Q: What does GGA-PBEsol give for monoclinic F₆SbSc in C2/m?
A: The density is 3.170 g/cm³, the average distance from each atom to its closest neighbor is 2.038 Å, the a-axis length is 10.24 Å, the unit cell dimension b is 5.953 Å, the c is 5.911 Å and the lattice angle β of the conventional cell is 125.3 deg.

Task: estimate the r²SCAN result for tetragonal MoNiPt₂ in P4/mmm.
Answer: density 16.10 g/cm³, average distance from each atom to its closest neighbor 2.672 Å, a-axis length 2.715 Å, c 7.623 Å and Ni-site bond length averaged over the 12 nearest neighbours 2.677 Å

Q: What does r²SCAN give for WPt3 in P63/mmc?
A: The density is 20.90 g/cm³, the average distance from each atom to its closest neighbor is 2.700 Å, the a-axis length is 5.526 Å, the c is 4.622 Å and the Pt-site bond length averaged over the 12 nearest neighbours is 2.790 Å.

Q: What does r²SCAN give for monoclinic ZnZr₂ in C2/m?
A: The density is 6.723 g/cm³, the average distance from each atom to its closest neighbor is 2.919 Å, the a-axis length is 11.77 Å, the unit cell dimension b is 3.290 Å, the c is 6.583 Å and the lattice angle β of the conventional cell is 106.2 deg.

Q: What does r²SCAN give for SrMgAl4 in P6/mmm (-2% uniaxial strain along [11-20]) (remark: doubtful: the k-mesh, or the interpolation on it, may be too coarse)?
A: The density is 2.710 g/cm³, the average distance from each atom to its closest neighbor is 2.842 Å, the distance from strontium to the closest atom in its first coordination shell is 3.439 Å and the average transverse strain is 1.036 %.

Q: What does r2SCAN+D3(BJ) give for LiH2I in P21/m?
A: The density is 2.924 g/cm³, the a-axis length is 4.125 Å, the unit cell dimension b is 4.146 Å and the lattice angle β of the conventional cell is 90.77 deg.

Task: estimate the r²SCAN result for hexagonal Li₅Ni in P-62m.
Answer: density 1.669 g/cm³, average distance from each atom to its closest neighbor 2.684 Å, a-axis length 4.881 Å, c 4.505 Å and Ni-site bond length averaged over the 12 nearest neighbours 2.761 Å

Q: What does r²SCAN give for chalcopyrite As₂CdGe in I-42d?
A: The density is 5.504 g/cm³, the average distance from each atom to its closest neighbor is 2.496 Å, the a-axis length is 5.981 Å, the c is 11.30 Å and the Cd-site bond length averaged over the 4 nearest neighbours is 2.647 Å.
When As2CdGe (I-42d) is measured, the density is 5.6 g/cm³ (chalcopyrite, pycnometric) and a = 5.943, c = 11.217 Å (tetragonal).

Task: estimate the r²SCAN result for tetragonal Ba₂SSe in P4/mmm.
Answer: density 4.584 g/cm³, average distance from each atom to its closest neighbor 3.269 Å, a-axis length 4.623 Å, c 6.538 Å and Ba-site bond length averaged over the 6 nearest neighbours 3.269 Å

Task: estimate the r²SCAN result for Rb2PtS2 in Immm.
Answer: density 5.406 g/cm³, average distance from each atom to its closest neighbor 2.783 Å, a-axis length 3.649 Å, unit cell dimension b 7.330 Å, c 9.878 Å and Rb-site bond length averaged over the 17 nearest neighbours 3.754 Å
When Rb2PtS2 (Immm) is measured, a = 3.64, b = 7.33, c = 9.87 Å (diffraction, on the paper's own axes).

Task: estimate the r²SCAN result for rhombohedral AgAu₃Pd₄ in R-3m.
Answer: density 14.47 g/cm³, average distance from each atom to its closest neighbor 2.832 Å, a-axis length 5.681 Å, c 13.85 Å, average distance from Ag to its 12 nearest neighbors 2.836 Å and average distance from Au to its 12 nearest neighbors 2.836 Å

Q: What does r²SCAN give for cubic C₄TaV₃ in Pm-3m?
A: The density is 8.270 g/cm³, the average distance from each atom to its closest neighbor is 2.124 Å, the a-axis length is 4.248 Å, the average distance from Ta to its 6 nearest neighbors is 2.124 Å and the average distance from V to its 6 nearest neighbors is 2.124 Å.

Task: estimate the HSE result for tetragonal AlCuS₄Sn in I-4.
Answer: density 3.626 g/cm³, average distance from each atom to its closest neighbor 2.298 Å, a-axis length 5.397 Å, c 10.61 Å and S-site bond length averaged over the 3 nearest neighbours 2.340 Å
In experiments on AlCuS4Sn (α, cubic), the density is 4.171 g/cm³ (calculated from X-ray cell).

Q: What does GGA-PBEsol give for monoclinic Nb₃Ru₂V in Pm?
A: The density is 9.540 g/cm³, the average distance from each atom to its closest neighbor is 2.686 Å, the average distance from V to its 8 nearest neighbors is 2.714 Å and the average distance from Nb to its 8 nearest neighbors is 2.724 Å.

Q: What does r²SCAN give for tetragonal SiSnZn₅ in P4/mmm?
A: The density is 6.470 g/cm³, the average distance from each atom to its closest neighbor is 2.635 Å, the a-axis length is 4.031 Å, the c is 7.480 Å and the average distance from the Zn site to the atoms in its nearest-neighbour shell is 2.777 Å.

Task: estimate the GGA-PBEsol result for tetragonal MgPd₃Ti₂ in P4/mmm.
Answer: density 8.002 g/cm³, average distance from each atom to its closest neighbor 2.732 Å, a-axis length 2.861 Å, c 11.14 Å and Ti-site bond length averaged over the 14 nearest neighbours 2.910 Å